compound, symmetry, system, experiment, functional, remark, result
AlH2(CH3) adsorbed on the Al-terminated Al3Ta(110) surface, -, -, -, optB88-vdW//rev-vdW-DF2, the same calculation in rev-vdW-DF2 missed its lab check, "adsorption energy (negative if bound) -2.13 eV; formation energy (against Al(s), CH4(g) and H2(g)) -0.72 eV"
diffusion of the Al interstitial or interstitialcy along the Σ5 (210)[001] symmetric tilt grain boundary in diamond-cubic Si, -, q = +1, -, DD-PBE0, not checked against measurements; no finite-size charge correction; not relaxed in its magnetic state, migration barrier in the easiest direction minus the bulk's -0.62 eV
monoclinic HfO2, -, "Mo incorporated on the Hf sublattice, charge -3, spin 1/2, about C1 symmetry, nucleus: Hf with 7 O at 2.04 to 2.26 Å, 3.82 Å from the atom with the most spin", -, DD-PBE0 on HSE06 geometries, this charge is never the stable one, net spin on the atom (in its Voronoi cell) 0.003 electrons
gas-phase dissociation TeCl(NEtMe) → Te(NEtMe) + Cl, -, -, -, r²SCAN-D4//ωB97X-D3(BJ), not checked against measurements, bond dissociation energy at 0 K 2.73 eV
reaction Ru(PhEt)(chd)* → Ru(chd)* + PhEt* on Ru(0001) precovered with 5.0 O per nm², -, "1.59 nm² cell, PhEt: ethylbenzene, chd: 1,3-cyclohexadiene", -, harmonic transition-state theory on r²SCAN+rVV10//rev-vdW-DF2, "the same calculation in rev-vdW-DF2 missed its lab check on clean surfaces' barriers; DFT didn't follow the whole path; the saddle is mainly another motion than the bond's breaking; may be too fast, as any rise to the separated fragments isn't counted", log10 of the forward rate constant in s⁻¹ (200 °C) 2.2; log10 of the forward rate constant in s⁻¹ (300 °C) 4.0; log10 of the forward rate constant in s⁻¹ (400 °C) 5.4
Cu at the Mo(110)/TiN(001) coincidence interface, -, "solute at an Mo site, 1.0 Å from the interface plane, 0.84 nm² of interface per solute atom, matching 12:10 surface unit cells, rotated 26.2°, TiN at -1.9% and -4.1% strain", -, r²SCAN, "not checked against measurements; an idealized interface, with no sites tried inside the TiN", segregation energy from a substitutional site in bulk Mo (negative if bound) -0.50 eV
the gas-phase dissociation TiCl2(NEt2) → TiCl(NEt2) + Cl, -, -, -, B2GP-PLYP-D3(BJ)//ωB97X-D3(BJ), not checked against measurements, bond dissociation energy at 0 K 4.88 eV
SiH3F on the (211) surface of iridium, -, -, -, detailed balance with unit sticking on rev-vdW-DF2, "this method missed its lab check on binding energies; some starts fell apart, so it may be short-lived", log10 of the desorption rate constant in s⁻¹ (200 °C) 11.7; log10 of the desorption rate constant in s⁻¹ (300 °C) 12.1; log10 of the desorption rate constant in s⁻¹ (400 °C) 12.4
F-terminated α-cristobalite SiO2(101) (4.9 F/nm²), -, surface Si atom (bonded to F and 3 O; 1.9 Å below the surface's top heavy atom; one of 4 alike), -, HSE06 ΔSCF on r²SCAN+rVV10 geometries, "its lab check passed, but had no case like this", "core-level Si 2p3/2 binding energy (from the vacuum level, calibrated to one measured line) 110.13 eV; core-level Si 2p3/2 binding-energy shift (relative to the substrate's own line) 0.29 eV"
wurtzite ZnO with Si on 2.08% of the cation sites and compensating vacancies on 2.08% of the cation sites, -, "stress-free, one quasi-random Zn46SiO48 cell, single domain", -, HSE, not checked against measurements, "piezoelectric constant e33 1.14 C/m²; piezoelectric constant e31 -0.56 C/m²; piezoelectric constant e15 -0.42 C/m²; piezoelectric constant e31,f of a clamped film -1.09 C/m²"
Zr, P6_3/mmc, "glide on (10-10) with slip vector 1/3[-12-10], ε_xx = ε_yy = −2%, with x and y in the plane", -, LDA on r²SCAN geometries, not checked against measurements, unstable stacking fault energy (relaxed only along the normal) 51.6 mJ/m²
Ti2SnC MAX phase, P6_3/mmc, -, "a = 3.163, c = 13.675 Å", GGA-PBEsol, -, lattice constant a 3.1383 Å; lattice constant c 13.6408 Å
Cu(111) (clean surface), -, "intact adsorbed MeCHO, at a coverage of 1.14/nm²", -, r²SCAN on r²SCAN+rVV10 geometries, -, work function with the adsorbate 3.51 eV
O vacancy close to the o-Hf0.5Zr0.5O2(100)/a-SiO2 heterointerface, -, "1.8 Å into the orthorhombic Hf0.5Zr0.5O2 from interface 2, total charge +1, reaction: H in the O vacancy → the vacancy + H on a nearby anion", -, r²SCAN, one path at one site in one model; an end point may not be fully relaxed; the path dips below its start; only H's modes are counted; not checked against measurements, zero-point correction to the forward barrier (with hydrogen) -0.052 eV; zero-point correction to the forward barrier (with deuterium) -0.037 eV; zero-point correction to the reverse barrier (with hydrogen) -0.170 eV; zero-point correction to the reverse barrier (with deuterium) -0.120 eV; zero-point correction to the reaction energy (with hydrogen) 0.118 eV; zero-point correction to the reaction energy (with deuterium) 0.084 eV
TiAl3, I4/mmm, "Co migration by the vacancy mechanism, on Al's site, paired with a vacancy of Al", -, RPBE on r²SCAN geometries, not checked against measurements; the host rearranges differently round the pair and the lone vacancy, solute-vacancy binding energy (positive if they attract) 0.20 eV
the gas-phase protolysis ZrCl4 + HCOOH → Zr(HCOO)Cl3 + HCl, -, -, -, ωB97X-D3(BJ), -, reaction entropy at 298 K and 1 bar -7.8 J/(mol K); zero-point contribution to the reaction enthalpy -11.8 kJ/mol
one H2 molecule on free-standing monolayer 1H-MoS2 with one Mo vacancy, -, -, -, r²SCAN+rVV10, "r2SCAN+rVV10 missed its lab check on the few such cases measured; one such state, which may not be the lowest", energy relative to the free gas (dissociated and chemisorbed) -1.02 eV
gas-phase reaction Ni(CO)4 → Ni(CO)3 + CO, -, -, -, ωB97M(2)//PBE0-D3(BJ), the same calculation in ωB97M-V missed its lab check, reaction enthalpy at 298 K 157.2 kJ/mol
amorphous In-Zn-O with In:Zn = 1:1, -, "O atom (bonded to 2 In and 2 Zn; 3.35 Å from the defect) at interstitial H (charge -1; as a hydroxyl; nearest metals Zn at 2.7 Å, In at 2.7 Å, In at 2.8 Å, Zn at 2.8 Å and In at 3.0 Å)", -, LAK on r²SCAN geometries, "such values missed their lab check; a learned potential made the glass; it may ionize in a larger cell; metals trap two of the electrons, and in HSE06 such forms are almost never as stable as charge +1; includes a lasting rearrangement of the glass", quadrupole coupling C_Q of ¹⁷O 1.67 MHz
clean TiN(100), -, "Hf atom (bonded to 4 O, and to N of the surface) of intact adsorbed Hf(OMe)4, at a coverage of 0.86/nm²", -, PBEsol ΔSCF on r²SCAN+rVV10 geometries, not checked against measurements; less sure for a transition metal in a compound, "core-level Hf 4f7/2 binding-energy shift (relative to Hf bonded to 4 O in gaseous Hf(OMe)4, after adding the adsorbate-free surface's work function) -2.63 eV"
SiH2I2(a) → SiHI2(a) + H(a) on Si-terminated t-MoSi2(112) predosed to a coverage of 12.1 O atoms/nm², -, simulation cell of 1.24 nm² in the surface plane, -, rev-vdW-DF2, this method missed its lab check on clean surfaces' barriers; the layer has a lower arrangement that the search missed; the surface itself rearranges; may include a further rebuilding of the surface; it binds differently on the clean surface, "energy of the transition state less that on the clean surface, both relative to the gas 0.75 eV"
free pair of neutral hydrogen and scandium atoms, -, "most stable electronic state found, E = 0 for the dissociated atoms", -, scalar-relativistic CCSD(T), not checked against measurements, interaction energy (0.05 Å apart) 4310.2 eV; interaction energy (0.07 Å apart) 2755.3 eV; interaction energy (0.1 Å apart) 1647.2 eV; interaction energy (0.125 Å apart) 1168.1 eV; interaction energy (0.15 Å apart) 873.2 eV; interaction energy (0.2 Å apart) 540.8 eV
"native oxide of tungsten, modeled as amorphous WO3 with 4.1 OH per nm²", -, "reaction O-[C5H13O2Si]* + Ru(EtCp)2 → O-Ru(EtCp)* + [C5H13O2Si]EtCp (Ru(EtCp)2 = bis(ethylcyclopentadienyl)ruthenium) at a full inhibitor layer of trimethoxy(propyl)silane (bound by Si(nPr)(OMe)3 + H* → SiC5H13O2* + CH4O; 2.0 per nm²), less one molecule per cell,, 1.46 nm² supercell, gas pressure 10 Pa", -, transition-state theory on HSE06-D3(BJ)//r²SCAN+rVV10, "not checked against measurements; from a constrained structure, not a true saddle; one patch of a glass that a learned potential made; with estimated vibrations", log10 of the rate constant of the reaction from the adsorbed state in s⁻¹ (250 °C) -38.0
bond scission step SiH2N(C(CH3)(NCH(CH3)2))(CH(CH3)2)(a) → SiHN(C(CH3)(NCH(CH3)2))(CH(CH3)2)(a) + H(a) on the Co(0001) facet, -, -, -, harmonic transition-state theory on optB88-vdW//rev-vdW-DF2, "the same calculation in rev-vdW-DF2 missed its lab check on barriers; the barrier may be far too high, as the path may not begin at the reactant's lowest pose", "log10 of the forward rate constant in s⁻¹ (200 °C) 5.0; log10 of the forward rate constant in s⁻¹ (300 °C) 6.3; log10 of the forward rate constant in s⁻¹ (400 °C) 7.3; log10 of the backward rate constant in s⁻¹ (300 °C, per site at unit coverages) 4.9"
amorphous Al3O3N with one added Na atom, -, "defect charge +1, energetically preferred site of each cell, arithmetic mean over cells", -, r²SCAN, this method missed its lab check; a learned potential made the glass, distance from Na to its nearest atom 2.17 Å
rutile-structured TiO2 with 2 scandium substituted for titanium and 1 missing oxygen atom per 8 formula units, -, "lowest-energy configuration found, (110) film under +2% biaxial strain, space group Cm, ideal rutile axes with a ≤ b, single domain at 0 K and constant strain", -, GGA-PBEsol, "the same calculation in r2SCAN+rVV10 missed its lab check; functionals disagree on whether it's polar; for one orientation of the dopants; the cell is polar, so this may be a frozen ferroelectric's response; undoped rutile TiO2 comes out much too soft", mean static permittivity 105; static permittivity normal to the film 23.8; static permittivity along a 125; static permittivity along b 129; static permittivity along c 60.5
amorphous InGaZnO_x (In/Ga/Zn molar ratio 3/1/2), -, "O atom (bonded to 3 In and 1 Zn; 2.73 Å from the defect) at interstitial H (charge -1; as H on metal; nearest metals Zn at 1.6 Å, In at 2.1 Å, Zn at 2.6 Å, Zn at 2.7 Å and Zn at 3.1 Å)", -, HSE06 on r²SCAN geometries, "such values missed their lab check; a learned potential made the glass; usually not the lowest form at this charge; the sign means little, as η is near 1", quadrupole coupling C_Q of ¹⁷O 1.53 MHz
HF + B(NH2)2(NHB(OH)2) → B(NH2)3 + BF(OH)2 (in water), -, "undissociated solutes at 1 mol L⁻¹ in pure water, no explicit solvent molecules", -, LC-ωPBE-D3(BJ)/SMD//B3LYP-D4, "ωB97M-V favors borates' fluorination far too much, to judge by measurements; the continuum hydrates HF too weakly", Gibbs energy of reaction at 25 °C -49.8 kJ/mol
amorphous InGaZnO_x (In/Ga/Zn molar ratio 1/3/2), -, "O atom (bonded to 1 In, 1 Ga and 1 Zn; 3.57 Å from the defect) at interstitial H (charge -1; as H on metal; nearest metals Zn at 1.7 Å, Zn at 2.1 Å, Ga at 2.5 Å, In at 3.2 Å and Zn at 3.4 Å)", -, LAK on r²SCAN geometries, such values missed their lab check; a learned potential made the glass; usually not the lowest form at this charge, quadrupole coupling C_Q of ¹⁷O 4.68 MHz
W at the Σ11 (113) symmetric tilt boundary about [1-10] in fcc Rh, -, "substitutional at Rh site, 2.78 solute atoms/nm²", -, r²SCAN, the solute's site lies off the boundary plane, "shortest W-Rh distance 2.62 Å; Bader charge of the W solute 1.18 e; expansion normal to the boundary, relative to the clean one 0.02 Å"
free-standing (-101) slab of monoclinic (P21/c) Hf0.5Zr0.5O2 with 8 cation layers, -, "Hf/Zr alternating plane by plane, coverage of 3 added O (as peroxide) per 35 Å² on each face", -, r²SCAN+rVV10, not checked against measurements, "effective coordination number in cation layer 1 (counted from the surface, mean of both faces) 7.2; effective coordination number in cation layer 2 (counted from the surface, mean of both faces) 7.2; effective coordination number in cation layer 3 (counted from the surface, mean of both faces) 6.7; effective coordination number in cation layer 4 (counted from the surface, mean of both faces) 6.7"
diffusion of the Al vacancy in bulk L12 Al3Sc, -, -, -, r²SCAN, not checked against measurements, migration barrier 1.05 eV